First-principles data

r2SCAN predicts that orthorhombic tin disulfide in Pna21, orthorhombic has an E_form of -0.42 eV per atom. In the lab, SnS2 (P-3m1) shows a formation enthalpy of -167.4 kJ/mol, or -0.5783 eV/atom (298 K).

PBEsol gives orthorhombic GaSc2YN4 in Cmmm, orthorhombic an electron band mass of 0.21 m₀.

PBEsol gives rhombohedral TlYSe2 in R-3m, rhombohedral a mean atomic volume of 27.8 Å^3/atom.

LDA predicts that tetragonal PtRh2Co in I-4m2, tetragonal (remark: doubtful: it includes the strain energy of another functional's geometry) has an E_form of 0.04 eV per atom.

MVS gives rhombohedral ordered Mg0.4Hg0.2Zn0.4Se in R3m, rhombohedral an orientationally averaged effective hole mass (harmonic average) of 0.479 m₀.

LDA gives trigonal AlHgSF in P3m1, trigonal an E_form of -1.51 eV per atom.

HSE06 predicts that monoclinic CuAl in P21/m, monoclinic has a calculated energy gap of 0.00 eV. In the lab, CuAl (body-centered orthorhombic) shows a band gap of 0 eV (metallic, no gap).

HSE06 gives tetragonal germanium carbide in P42/mnm, tetragonal (with the lattice vectors of SiC) a calculated minimum direct band gap of 3.525 eV.

r²SCAN+D3(BJ)-ATM gives trigonal NbHfLaO6 in P-31c, trigonal (+1% (0001) biaxial strain, out-of-plane dimension fixed) a lowest optical phonon frequency at Γ (imaginary shown as negative) of 66.11 1/cm, an average high-frequency dielectric constant of 4.314, a zero-frequency electronic refractive index (directional average) of 2.077 and an extraordinary minus ordinary refractive index of -0.193.

LDA+SOC predicts that rock-salt HfC in Fm-3m (+3% biaxial strain in the (111) plane, other dimensions held) has a density of states within about 0.2 eV of the Fermi energy of 0.151 states/eV per atom and an average electron speed at the Fermi level of 5.459 10⁵ m/s.

TASK gives rhombohedral GaCdAsS in R3m, rhombohedral an electron band mass of 0.10 m₀.

HSEsol gives trigonal ordered In0.5Ga0.5Te in P3m1, trigonal (-1.2% biaxial strain parallel to (0001)) a calculated energy gap of 1.00 eV.

HSE06 gives Nb3Si5As in C2 an E_form of -0.58 eV per atom.

PET-OMat-S (machine-learned potential) predicts that wurtzite cadmium selenide in P63mc, hexagonal (-0.5% biaxial strain parallel to (10-10)) has a mean atomic volume of 29.7 Å^3/atom. Measurements on unstrained CdSe (P63mc) find a volume of 28.05 Å³/atom (diffraction).

r2SCAN gives triclinic ZnP in P-1, triclinic an E_form of -0.21 eV per atom.

PBEsol gives L12 Rh3Ta (remark: without LO-TO splitting) an ω_max(Γ) of 229 1/cm.

r2SCAN gives xenotime-type lutetium arsenate a C44 of 75.33 GPa, a highest Γ-point phonon frequency of the simulation cell of 903.1 1/cm, a Poisson's ratio (Voigt–Reuss–Hill average) of 0.304, a longitudinal wave speed cL in a polycrystal of 6.012 km s⁻¹, a transverse elastic wave velocity in the polycrystal of 3.192 km s⁻¹ and a Debye temperature (elastic) of 455.4 K.

r2SCAN gives hexagonal Ir3Rh3V2 in P-6m2, hexagonal an E_form of -0.49 eV per atom.

rev-vdW-DF2 gives 3R-tantalum disulfide (+1% biaxial strain parallel to (0001)) a density of states within about 0.2 eV of the Fermi energy of 0.800 states/eV per atom, an average electron speed at the Fermi level of 2.565 10⁵ m/s, an elastic strain energy of 3.319 meV atom⁻¹ and an average in-plane stress (σxx + σyy)/2 (tensile > 0) of 2.678 GPa.

rSCAN predicts that Ti2PtCuIn2 in P-6m2 has a mean atomic volume of 17.0 Å^3/atom.

LDA gives orthorhombic AlIrCoTi in Pmmm, orthorhombic a spin polarisation near the Fermi level of 5.71 %.

HSE06 gives Ga3Al2N3Sb2 in R3m (remark: doubtful) a density of states within about 0.2 eV of the Fermi energy of 0.134 states/eV per atom.

HSE06 predicts that orthorhombic AgAu3Cs4 in Pmm2, orthorhombic has an E_form of -0.19 eV per atom.

rVV10 predicts that trigonal PtZr2S3Se3 in P3m1, trigonal has a bulk modulus of 41 GPa.